Computed values

Formula & Symmetry & Case & Method & Volume [Å³ per atom] & lab value \\
\hline
Cu3AsS4 & P-43m & - & BEEF-vdW & 19.3 & Cu3AsS4 (Pmn21): volume 18.27 Å³/atom (diffraction) \\
LiNbO3-type TiMnO$_3$ & - & (0001) in-plane biaxial strain of -0.8% & r2SCAN & 10.6 & unstrained TiMnO3 (R-3): volume 10.89 Å³/atom (diffraction) \\
Nb2NiPt & Pmm2 & at 2 GPa & r2SCAN & 15.2 & - \\
TiNbNi2Cd2 & P-3m1 & - & PET-OMat-S (machine-learned potential) & 15.7 & - \\